{"formula": "TiCu2Al", "sg": "P4/mmm", "xc": "MACE-MPA-0 (machine-learned potential)", "formation energy per atom [eV per atom]": -0.21}
{"formula": "ordered Ba0.5Sr0.5ZrO3", "sg": "Imm2", "case": "uniaxially strained by +1% along [100]", "xc": "r2SCAN", "cell parameter a [Å]": 5.952, "unit-cell parameter b [Å]": 8.278, "length of lattice vector c [Å]": 5.887, "crystallographic density Dx [g/cm³]": 5.764, "mean NN distance [Å]": 2.206, "shortest center-to-vertex distance in the O coordination polyhedron [Å]": 2.092}
{"formula": "AlIn4N4Sb", "sg": "R3m", "case": "under biaxial strain of +1% in the (0001) plane", "xc": "SOGGA", "calculated bandgap [eV]": 0.00}
{"formula": "C12H16CdN2O8", "sg": "C2/m", "case": "at 4.5 GPa", "xc": "HSE06+D3(BJ)", "calculated smallest direct gap [eV]": 4.582, "harmonic mean of the directional hole effective masses [mₑ]": 2.478}
{"formula": "Al3Au3ScZr2", "sg": "Amm2", "xc": "r2SCAN+SOC", "average DOS within approximately ±0.2 eV of the Fermi level [states/eV per atom]": 0.363}
{"formula": "Al2Au2Li2Sr", "sg": "R-3m", "xc": "HSE06", "lowest optical phonon frequency at Γ (imaginary shown as negative) [cm⁻¹]": 32.97}
{"formula": "Sc3TiSn2N2", "sg": "P3m1", "xc": "vdW-DF3-opt2", "V/N [A^3/atom]": 16.1}
{"formula": "Al3CoNi2", "sg": "P4/mmm", "xc": "WC", "V/N [A^3/atom]": 11.7}
{"formula": "Kr", "sg": "Fm-3m", "case": "at 8 GPa", "xc": "LDA", "median ħω of optical transitions [eV]": 12.02}
{"formula": "Au6HfPd", "sg": "C2", "xc": "MACE-MPA-0 (machine-learned potential)", "V/N [A^3/atom]": 17.8}
{"formula": "Bi8TeSe3O2", "sg": "Pm", "xc": "r2SCAN+D3(BJ)", "crystallographic density Dx [g/cm³]": 8.334, "mean NN distance [Å]": 2.663, "cell parameter a [Å]": 7.645, "unit-cell parameter b [Å]": 4.077, "length of lattice vector c [Å]": 13.54, "β (conventional cell) [°]": 102.4}
{"formula": "B-Ta2O5", "sg": "C2/c", "case": "+2% biaxial strain in the (100) plane, other dimensions held", "xc": "PBEsol", "calculated smallest direct gap [eV]": 3.138, "experiment": "unstrained Ta2O5 (Amm2): band gap = 4.0 eV (powder, diffuse reflectance)"}
{"formula": "FeRhPd2", "sg": "P4/mmm", "case": "on the lattice of FeRhNi2", "xc": "r2SCAN", "C12 [GPa]": 414.5, "C13 [GPa]": 380.5, "C33 [GPa]": 589.6, "C44 [GPa]": 227.2, "maximum atom-resolved spin moment [Bohr magnetons]": 3.227, "polycrystalline Poisson's ratio ν (Hill average)": 0.341}
{"formula": "ordered Ba0.5Ca0.5Mg2As2", "sg": "Cmmm", "xc": "HSE06", "calculated bandgap [eV]": 1.03}
{"formula": "IrRh6Zn", "sg": "P4/mmm", "xc": "HSE06", "B0 [GPa]": 270}
{"formula": "InNbS3", "sg": "P21/m", "xc": "rev-vdW-DF2", "V/N [A^3/atom]": 19.9}
{"formula": "C3Ta2Zr2", "sg": "C2/m", "case": "at 4.5 GPa", "xc": "vdW-DF-cx", "average DOS within approximately ±0.2 eV of the Fermi level [states/eV per atom]": 0.287}
{"formula": "AlGa2Te4", "sg": "Fmm2", "xc": "PBEsol", "cell parameter a [Å]": 8.408, "unit-cell parameter b [Å]": 9.517, "length of lattice vector c [Å]": 10.73, "crystallographic density Dx [g/cm³]": 5.238, "mean NN distance [Å]": 2.651}
{"formula": "Co3Pt2Pd2Ni", "sg": "P-4m2", "xc": "revTPSS", "net spin moment [μ_B/atom]": 1.03}
{"formula": "CsF6MgSc", "sg": "P312", "xc": "HSE06", "remark": "doubtful: it includes the strain energy of another functional's geometry", "formation energy per atom [eV per atom]": -3.76}
{"formula": "Ca3AsBrCl2", "sg": "P4/mmm", "xc": "r2SCANh", "calculated smallest direct gap [eV]": 2.644}
{"formula": "TaIrO4", "sg": "Pmn21", "xc": "MACE-MPA-0 (machine-learned potential)", "B0 [GPa]": 213}
{"formula": "Hg6PbTe7", "sg": "R3m", "xc": "AM05", "remark": "doubtful: it includes the strain energy of another functional's geometry", "formation energy per atom [eV per atom]": -0.19}
{"formula": "CSn13", "sg": "I-4m2", "case": "at 4 GPa", "xc": "PBEsol", "V/N [A^3/atom]": 29.4}